First-principles data

Formula	Symmetry	observed	Method	Result
eta-TiNi₃	P6₃/mmc	-	OFR2	orientation-averaged shear modulus G 109 GPa; orientation-averaged Young's modulus 281 GPa; polycrystalline Poisson's ratio ν 0.284; second-order elastic constant C11 376 GPa; second-order elastic constant C12 151 GPa; second-order elastic constant C13 124 GPa
rock-salt YN	Fm3̄m	a = 4.894 Å (powder)	DFT (PBEsol)	a-axis length 4.858 angstrom